We ran hybrid DFT (HSE06) on Zn₃₈PdO₄₀ in #156 and found that its calculated band gap is 2.45 eV.
In experiments on BiB3O6 (C2), the band gap is 4.55 eV (single crystal). When BiB₃O₆ in #5 is calculated with hybrid DFT (HSE06), the calculated band gap is 5.19 eV.
When Tb₂MgZrO₆ in #14 is calculated with r²SCANh (remark: 4f levels left out), the calculated band gap is 5.94 eV.
In the lab, SnNb2O6 (C2/c) shows an optical gap of 2.3 eV (powder, diffuse reflectance). We ran hybrid DFT (HSE06) on SnNb2O6 in C2/c and found that its calculated band gap is 2.50 eV.